Be2(PO4)F [No. 9] by r²SCAN → formation energy -2.9 eV atom⁻¹
LiNi2O4 [P2/m] by r²SCAN (remark: the magnetic order is undecided) → site magnetic moment (max.) 0.84 μ_B, magnetization 0.18 T, energy gain of the FM state over the most stable alternative spin configuration 1 meV per magnetic atom
low kalsilite (KAlSiO4) by r²SCAN → V/N 14 Å^3/atom; vs expt.: volume 14.32 Å³/atom (diffraction)
MnPtSi [No. 62] by r²SCAN → net spin moment 1.2 μB per atom; vs expt.: saturation moment per atom 0.9667 μB (powder, in a saturating field, 1.8 K, SQUID magnetometry)